{"formula": "B1 N1", "case": "atomically thin sheet", "xc": "DFT-r2SCAN", "calculated VBM–CBM gap [eV]": 5.24}
{"formula": "Al1 Cl3", "case": "atomically thin sheet", "xc": "HSE06@PBE", "calculated VBM–CBM gap [eV]": 7.01}
{"formula": "Y3Lu2AlO9", "sg": "P31m", "xc": "PBE0@PBE", "calculated VBM–CBM gap [eV]": 6.85}
{"formula": "Al1 As1 In1 P1(11-20) slab", "sg": "#160", "case": "10.1-Å-thick slab", "xc": "DFT-HSE06", "calculated VBM–CBM gap [eV]": 1.45}
{"formula": "B1 S3 Tl1", "sg": "#14", "xc": "HSE06@PBE", "calculated VBM–CBM gap [eV]": 2.54}
{"formula": "KLiNb2O6", "sg": "R3", "xc": "PBE0", "calculated VBM–CBM gap [eV]": 4.89}
{"formula": "Pt1 S4 Ta1", "case": "atomically thin sheet", "xc": "DFT-HSE06", "calculated VBM–CBM gap [eV]": 0.00}
{"formula": "karrooite (MgTi2O5)", "xc": "DFT-PBE", "calculated VBM–CBM gap [eV]": 2.82, "experiment": "band gap = 3.6 eV (298 K)"}
{"formula": "Sn4P4I3Br", "sg": "Cm", "xc": "PBE0@PBE", "calculated VBM–CBM gap [eV]": 1.55}
{"formula": "Mo1 Se1 Te1", "sg": "#164", "case": "atomically thin sheet, 3L", "xc": "HSE06@PBE", "calculated VBM–CBM gap [eV]": 1.00}
{"formula": "beta-InSe", "sg": "P63/mmc", "case": "sheet, 2 layers", "xc": "PBE0@PBE", "calculated VBM–CBM gap [eV]": 2.27, "experiment": "bulk InSe (P63/mmc): band gap = 1.34 eV (single crystal, 17 K, optical absorption edge)"}
{"formula": "TiFe", "case": "(110) film, about 12 Å thick, with Zn for the outermost Fe", "xc": "DFT-PBEsol", "calculated VBM–CBM gap [eV]": 0.00}
{"formula": "Cl4 Ti1", "sg": "#15", "xc": "GW (G0W0 from PBE)", "calculated VBM–CBM gap [eV]": 4.64}
{"formula": "Li1 Na1 Nb1 O6 Ta1", "sg": "#5", "xc": "HSE06@PBE", "remark": "doubtful: the step to a band edge, which was taken from another method's bands, may not hold here", "calculated VBM–CBM gap [eV]": 5.84}
{"formula": "VSn2S6", "sg": "C2/m", "xc": "r²SCAN+rVV10", "calculated VBM–CBM gap [eV]": 0.00}
{"formula": "Ag3 Au1", "case": "thin film exposing the (111) face, roughly 7 Å in thickness, outermost Ag sites occupied by Cd", "xc": "DFT-PBE", "calculated VBM–CBM gap [eV]": 0.00}
{"formula": "In1 O4 Sc1 Zn1(11-20) slab", "sg": "#160", "case": "6.9-Å-thick slab", "xc": "DFT-PBE", "calculated VBM–CBM gap [eV]": 1.79}
{"formula": "delta-Ni2Al3", "sg": "P-3m1", "case": "(10-10) surface, 3.5 Å film", "xc": "DFT-PBE", "calculated VBM–CBM gap [eV]": 0.00}
{"formula": "Mg2AsI", "sg": "R3m", "case": "(11-20) surface, 11.2 Å film", "xc": "DFT-PBE", "calculated VBM–CBM gap [eV]": 1.23}
{"formula": "galena (PbS)", "sg": "#225", "case": "(110)-oriented surface, 10.6-Å-thick slab", "xc": "DFT-HSE06", "calculated VBM–CBM gap [eV]": 0.49, "experiment": "bulk PbS (galena, Fm-3m): band gap = 0.4 eV"}
{"formula": "Hf1 O8 Ti2 Zr1", "sg": "#3", "xc": "DFT-PBEsol", "calculated VBM–CBM gap [eV]": 2.75}
{"formula": "Cu(311) slab", "case": "17.0-Å-thick slab", "xc": "DFT-PBE", "calculated VBM–CBM gap [eV]": 0.00, "experiment": "bulk Cu (Fm-3m): band gap = 0 eV (a metal, no gap)"}
{"formula": "wurtzite AlP", "sg": "P63mc", "xc": "DFT-HSE06", "calculated VBM–CBM gap [eV]": 2.70, "experiment": "AlP (F-43m): band gap = 2.5 eV (0 K)"}
{"formula": "B4 Fe1", "case": "thin film exposing the (010) face, roughly 8 Å in thickness, outermost B sites occupied by Ga", "xc": "DFT-PBE", "calculated VBM–CBM gap [eV]": 0.00}
{"formula": "ordered Hg0.5Zn0.5Te", "sg": "#160", "xc": "PBE+D3", "remark": "doubtful: the gap is so narrow that the bands may be crossed or inverted", "calculated VBM–CBM gap [eV]": 0.06}
{"formula": "Ag1 Cs3 O1", "sg": "#194", "xc": "rSCAN", "calculated VBM–CBM gap [eV]": 1.67}
{"formula": "C1 W1(11-20) slab", "sg": "#186", "case": "9.4-Å-thick slab", "xc": "DFT-PBE", "calculated VBM–CBM gap [eV]": 0.00, "experiment": "bulk C1 W1 (P-6m2): band gap = 0 eV (a metal, no gap)"}
{"formula": "ordered ReS1.25Se0.75", "sg": "#6", "xc": "BLYP", "calculated VBM–CBM gap [eV]": 0.00}
{"formula": "rock-salt ScN", "xc": "DFT-r2SCAN", "calculated VBM–CBM gap [eV]": 0.28, "experiment": "band gap = 0.9 eV"}
{"formula": "rock-salt KF(110) slab", "case": "20.6-Å-thick slab", "xc": "HSE06@PBE", "calculated VBM–CBM gap [eV]": 6.68, "experiment": "bulk KF (rocksalt, Fm-3m): band gap = 10.7 eV"}
{"formula": "Bi1 S6 Sb3", "sg": "#8", "xc": "HSE06@PBE", "calculated VBM–CBM gap [eV]": 1.66}
{"formula": "ordered Sc0.6Ga0.4N", "sg": "#139", "xc": "r²SCANh", "calculated VBM–CBM gap [eV]": 1.48}